First-principles data

Calculations on K2NiC25N(PF6)F4 (P1) with HSE06 yield a calculated bandgap energy of 0.32 eV.
With r²SCAN+rVV10, we obtain for BiScSe3 (Fddd) a calculated bandgap energy of 1.45 eV.
Calculations on manganese disulfide (MnS2) (Fd-3m) with r²SCAN+rVV10 yield a calculated bandgap energy of 0.00 eV. When MnS2 (Pa-3) is measured, the band gap is 2.0 eV (approximate value quoted from Zhou et al.).
With SCAN, we obtain for BiRhO3 (Cmcm) a calculated bandgap energy of 0.96 eV. In experiments on BiRhO3 (Pnma), the band gap is 1.3 eV (powder, diffuse reflectance).
Calculations on CrRuTe3 (Pmn21) with r²SCAN+rVV10 yield a calculated bandgap energy of 0.00 eV.
With HSE06, we obtain for LiMgH3 (R3c) a calculated bandgap energy of 5.14 eV.
Calculations on Sr2MgAlN3 (P-1) with r²SCAN yield a calculated bandgap energy of 2.34 eV.
Calculations on ZnMoN2 (P63/mmc) with r²SCAN yield a calculated bandgap energy of 0.78 eV.
With r²SCAN+U, we obtain for YFeSc2O6 (P-1) a calculated bandgap energy of 2.76 eV.
Calculations on magnesium metasilicate (MgSiO3) (Fddd) with r²SCAN yield a calculated bandgap energy of 6.39 eV. Measurements on MgSiO3 (enstatite, Pbca) find a band gap of 8.8 eV (300 K, normal-incidence specular reflectance).
Calculations on Co2HfSnO6 (P21/c) with r²SCAN+U+rVV10 yield a calculated bandgap energy of 3.20 eV.
With GGA-PBEsol, we obtain for Co5Cu3Be6 (P4/mmm) a calculated bandgap energy of 0.00 eV.